{"compound": "cubic Hf3ZrCN3", "space_group": "Pm-3m, No. 221", "system": "-0.8% biaxial strain in the (110) plane", "method": "PET-OMat-S (machine-learned potential)", "remark": "without LO-TO splitting", "top zone-centre optical mode [cm^-1]": 582}
{"compound": "rhombohedral Ag8TeF6", "space_group": "R-3, No. 148", "method": "DFT-PBEsol", "remark": "without LO-TO splitting", "top zone-centre optical mode [cm^-1]": 318}
{"compound": "Na3In2GaO6", "space_group": "P-31m", "system": "-2% uniaxial strain along [0001]", "method": "DFT (r2SCAN)", "remark": "without LO-TO splitting", "top zone-centre optical mode [cm^-1]": 537}
{"compound": "D019 Fe3Ga", "system": "-0.8% uniaxial strain along [0001]", "method": "DFT (r2SCAN)", "remark": "without LO-TO splitting", "top zone-centre optical mode [cm^-1]": 312}
{"compound": "tetragonal MgHfGa2", "space_group": "P4/mmm, No. 123", "method": "DFT-PBEsol", "remark": "without LO-TO splitting", "top zone-centre optical mode [cm^-1]": 299}
{"compound": "HfTeH2", "space_group": "R3m", "method": "optB88-vdW", "remark": "without LO-TO splitting", "top zone-centre optical mode [cm^-1]": 1272}
{"compound": "RhPdZnAl", "space_group": "P4mm", "method": "hybrid DFT (HSE06)", "remark": "without LO-TO splitting", "top zone-centre optical mode [cm^-1]": 335}
{"compound": "monoclinic AgBrCl", "space_group": "P21/m, No. 11", "system": "+2% uniaxial strain along [010]", "method": "HSE06+D3(BJ)", "remark": "without LO-TO splitting", "top zone-centre optical mode [cm^-1]": 239}
{"compound": "trigonal Ti2Sn3S7Se3", "space_group": "P3m1, No. 156", "system": "+0.75% uniaxial strain along [11-20]", "method": "r2SCAN+D3(BJ)", "remark": "doubtful; without LO-TO splitting", "top zone-centre optical mode [cm^-1]": 370}
{"compound": "trigonal ZrMoN", "space_group": "P31m, No. 157", "method": "DFT-PBEsol", "remark": "without LO-TO splitting", "top zone-centre optical mode [cm^-1]": 605}
{"compound": "L12 Pt3Pb", "method": "rVV10", "remark": "without LO-TO splitting", "top zone-centre optical mode [cm^-1]": 140}
{"compound": "tetragonal Na2MgH4", "space_group": "I4/mmm, No. 139", "method": "DFT-PBEsol", "remark": "without LO-TO splitting", "top zone-centre optical mode [cm^-1]": 1496}
{"compound": "trigonal Ge11C5", "space_group": "P3m1, No. 156", "method": "PET-MAD-S 1.6 (machine-learned potential)", "remark": "without LO-TO splitting", "top zone-centre optical mode [cm^-1]": 1270}
{"compound": "tetragonal Al2S2Te", "space_group": "I41md, No. 109", "method": "DFT-PBEsol", "remark": "without LO-TO splitting", "top zone-centre optical mode [cm^-1]": 474}
{"compound": "GaAl2N3", "space_group": "P63mc", "system": "-0.5% biaxial strain in the (0001) plane", "method": "DFT-PBEsol", "remark": "without LO-TO splitting", "top zone-centre optical mode [cm^-1]": 843}
{"compound": "hexagonal RbIn2TlSe4", "space_group": "P-6m2, No. 187", "method": "DFT (r2SCAN)", "remark": "without LO-TO splitting", "top zone-centre optical mode [cm^-1]": 206}
{"compound": "TiCrNiAl", "space_group": "F-43m", "system": "+1.2% uniaxial strain along [001]", "method": "hybrid DFT (HSE06)", "remark": "without LO-TO splitting", "top zone-centre optical mode [cm^-1]": 318}
{"compound": "rhombohedral In5Ga2P3Bi4", "space_group": "R3m, No. 160", "method": "PET-MAD-S 1.6 (machine-learned potential)", "remark": "without LO-TO splitting", "top zone-centre optical mode [cm^-1]": 311}
{"compound": "AgTl2TaO4", "space_group": "Cm", "method": "SevenNet-l3i5 (machine-learned potential)", "remark": "without LO-TO splitting", "top zone-centre optical mode [cm^-1]": 788}
{"compound": "orthorhombic ordered CdS0.4Se0.6", "space_group": "Imm2, No. 44", "method": "DFT-PBEsol", "remark": "without LO-TO splitting", "top zone-centre optical mode [cm^-1]": 285}
{"compound": "GeBiTe3", "space_group": "R-3", "system": "+1.5% uniaxial strain along [1-100]", "method": "PET-OMat-S+D3(BJ) (machine-learned potential)", "remark": "without LO-TO splitting", "top zone-centre optical mode [cm^-1]": 277}
{"compound": "Al4NP2Bi", "space_group": "P-4m2", "method": "PET-MAD-S 1.6 (machine-learned potential)", "remark": "without LO-TO splitting", "top zone-centre optical mode [cm^-1]": 521}
{"compound": "open-framework Si (Si24)", "system": "-0.8% uniaxial strain along [010]", "method": "DFT (r2SCAN)", "remark": "without LO-TO splitting", "top zone-centre optical mode [cm^-1]": 542, "measured": "unstrained Si (Fd-3m): highest zone-centre phonon 520 cm⁻¹ (Raman scattering)"}
{"compound": "tetragonal Ag2TlPO4", "space_group": "I-42m, No. 121", "system": "on the lattice of Na2TlPO4", "method": "SevenNet-l3i5+D3(BJ) (machine-learned potential)", "remark": "without LO-TO splitting", "top zone-centre optical mode [cm^-1]": 930}
{"compound": "MoAu4", "space_group": "R-3m", "method": "EAM (force field)", "remark": "without LO-TO splitting", "top zone-centre optical mode [cm^-1]": 156}
{"compound": "tetragonal YFe2Ga2C", "space_group": "P4/mmm, No. 123", "system": "+3% biaxial strain in the (001) plane, other dimensions held", "method": "PET-OMat-S (machine-learned potential)", "remark": "without LO-TO splitting", "top zone-centre optical mode [cm^-1]": 413}
{"compound": "hexagonal TaCu", "space_group": "P-6m2, No. 187", "method": "DFT-PBEsol", "remark": "without LO-TO splitting", "top zone-centre optical mode [cm^-1]": 215}
{"compound": "orthorhombic Mo2Sn3Sb", "space_group": "Fmm2, No. 42", "method": "DFT-PBEsol", "remark": "without LO-TO splitting", "top zone-centre optical mode [cm^-1]": 224}
{"compound": "tetragonal Ga2PN", "space_group": "P4/mmm, No. 123", "system": "+2.4% biaxial strain in the (001) plane, other dimensions held", "method": "PET-OMAD-S (machine-learned potential)", "remark": "without LO-TO splitting", "top zone-centre optical mode [cm^-1]": 401}
{"compound": "MgAg2Sn", "space_group": "P4/mmm", "method": "BEEF-vdW", "remark": "without LO-TO splitting", "top zone-centre optical mode [cm^-1]": 209}
{"compound": "orthorhombic Mg2GaPN4", "space_group": "Pmn21, No. 31", "system": "+0.8% biaxial strain in the (001) plane", "method": "DFT-PBEsol", "remark": "without LO-TO splitting", "top zone-centre optical mode [cm^-1]": 918}
{"compound": "TaP", "space_group": "P-62m", "method": "DFT (r2SCAN)", "remark": "without LO-TO splitting", "top zone-centre optical mode [cm^-1]": 422, "measured": "TaP (non-centrosymmetric body-centred tetragonal (NbAs type), I41md): highest zone-centre phonon 410.9 cm⁻¹ (single crystal, 300 K, polarized micro-Raman)"}